{"formula": "InSn(11-20) slab", "sg": "P-6m2", "case": "t_film = 19.4 Å", "xc": "HSE12", "remark": "doubtful: the cells may differ in a second way, such as a distortion that only some of them made, so their differences needn't come from the stated change", "WF [eV]": 3.99}
{"formula": "InGa3AlP5(010) slab", "sg": "Cm", "case": "t_film = 5.9 Å", "xc": "PBEsol", "valence band maximum below the vacuum level [eV]": 5.47}
{"formula": "Co5GeSi4", "sg": "P4/m", "case": "(110) surface, 18.1 Å film", "xc": "BLYP", "WF [eV]": 4.10}
{"formula": "HfCu4Zn4(100) slab", "sg": "I4/mmm", "case": "t_film = 16.8 Å", "xc": "HSE06", "remark": "doubtful: it includes the strain energy of another functional's geometry", "surface energy per unit area [J/m2]": 1.44}
{"formula": "Sc8As3Te4S", "sg": "R-3m", "xc": "LDA", "density of states within about 0.4 eV of the Fermi energy [states/eV per atom]": 0.495}
{"formula": "Nb3Se4", "sg": "P63/m", "xc": "PBEsol", "calculated band gap Eg [eV]": 0.00, "experimental value": "band gap = 0 eV (Nb3Te4 type, a metal, no gap)"}
{"formula": "Hf3CuC", "sg": "Cmcm", "xc": "BEEF-vdW", "remark": "doubtful: it includes the strain energy of another functional's geometry", "formation energy per atom [eV/atom]": -0.50}
{"formula": "Ba2ZrTiO6", "sg": "P4mm", "case": "Bi replacing Zr (Bi_Zr), sublattice concentration 1/4", "xc": "PBEsol", "remark": "doubtful", "net spin magnetic moment per cell [μ_B]": 0.333, "largest atomic spin magnetic moment [μ_B]": 0.055}
{"formula": "Pd5Ag4", "sg": "I4/mmm", "case": "neutral antisite Ag on the Pd sublattice (Ag_Pd) (next to 6 Ag and 6 Pd), 27-atom supercell", "xc": "r2SCAN", "density of states within about 0.4 eV of the Fermi energy [states/eV per atom]": 0.556}
{"formula": "SrLaZn2Si2(11-20) slab", "sg": "P-3m1", "case": "t_film = 10.5 Å", "xc": "TASK", "density of states within about 0.2 eV of the Fermi energy [states/eV per atom]": 0.424}
{"formula": "Y3RuO7", "sg": "C222_1", "case": "Ir replacing Ru (Ir_Ru), sublattice concentration 1/4", "xc": "r2SCAN", "remark": "not the ground state", "net spin magnetic moment per cell [μ_B]": 9, "largest atomic spin magnetic moment [μ_B]": 1.783}
{"formula": "HgGaSbTe(11-20) slab", "sg": "R3m", "case": "t_film = 6.6 Å", "xc": "N12-SX", "remark": "doubtful: it includes the strain energy of another functional's geometry", "surface energy per unit area [J/m2]": 0.28}
{"formula": "LiHfRhPb", "sg": "F-43m", "xc": "PBEsol+DMFT", "largest persistent d-electron local moment in the paramagnet [μ_B]": 0.000, "largest instantaneous d-electron local moment [μ_B]": 1.182}
{"formula": "Sr5N2S2", "sg": "C2/m", "xc": "r2SCAN", "me* [m0]": 0.32}
{"formula": "RbAuC2", "sg": "P4/mmm", "xc": "HSE06", "calculated maximum bandgap in the neighbourhood of the Fermi energy [eV]": 3.010, "calculated ε(lowest unoccupied) − ε(highest occupied) [eV]": 3.010}
{"formula": "V3S4", "sg": "P63/m", "case": "I substituting for S (4-fold site), 1 in 16", "xc": "LDA", "density of states within about 0.4 eV of the Fermi energy [states/eV per atom]": 0.572}
{"formula": "Zn3MoN4", "sg": "Pmn2_1", "case": "Hg replacing Zn (Hg_Zn) (site 2 of 2), sublattice concentration 1/12", "xc": "r2SCAN", "calculated maximum bandgap in the neighbourhood of the Fermi energy [eV]": 2.204, "calculated ε(lowest unoccupied) − ε(highest occupied) [eV]": 2.204}
{"formula": "alpha-quartz GeO2(10-11) slab", "sg": "P3_121", "case": "t_film = 10.3 Å", "xc": "HSE06", "surface energy per unit area [J/m2]": 1.44}
{"formula": "hexagonal CsAlF4", "case": "Sn replacing Al (Sn_Al), sublattice concentration 1/6", "xc": "rMS-RPBEl", "net spin magnetic moment per cell [μ_B]": 0.999, "largest atomic spin magnetic moment [μ_B]": 0.515}
{"formula": "CuSn2GaO4(100) slab", "sg": "C2/m", "case": "t_film = 11.3 Å", "xc": "HISS", "calculated band gap Eg [eV]": 2.33}
{"formula": "GaTaO4(010) slab", "sg": "Pnc2", "case": "t_film = 11.6 Å", "xc": "HSE06", "calculated band gap Eg [eV]": 4.88, "experimental value": "bulk GaTaO4 (P2/c): band gap = 4.61 eV (powder, diffuse reflectance)"}
{"formula": "HfTa4Ir5(110) slab", "sg": "P4/mmm", "case": "t_film = 8.1 Å", "xc": "r2SCAN", "mean nearest-neighbour (NN) spacing [Å]": 2.653, "slab thickness between the outermost nuclei [Å]": 7.174, "smallest interatomic separation [Å]": 2.585}
{"formula": "MoNi5", "sg": "Cmmm", "case": "(100) surface, 5.3 Å film", "xc": "SCAN+rVV10", "remark": "doubtful: it includes the strain energy of another functional's geometry", "surface energy per unit area [J/m2]": 2.99}
{"formula": "Ca2VO3", "sg": "Immm", "xc": "PBEsol+DMFT", "largest persistent d-electron local moment in the paramagnet [μ_B]": 2.929, "largest instantaneous d-electron local moment [μ_B]": 3.000}